Simulation summary

Within r2SCAN, Ca2Pd2Sn in Fdd2 is found to have a volume of 23 Å³ per atom.
Within r2SCAN+rVV10, rock-salt lanthanum monoantimonide is found to have a volume of 35 Å³ per atom. Experiment gives it a volume of 34.35 Å³/atom (diffraction).